Simulation summary

CHGNet 0.3.0 (machine-learned potential) predicts that CuCo2S4 (Fd-3m) (at 5 GPa) has a mean atomic volume of 14.6 A^3/atom. As measured, CuCo2S4 (Fd-3m) at ambient pressure has a volume of 15.14 Å³/atom (diffraction).
PET-OMAD-S (machine-learned potential) predicts that potassium indium bismuth iodide (K2InBiI6) (Fm-3m) (under 1.5 GPa pressure) has a mean atomic volume of 42.5 A^3/atom.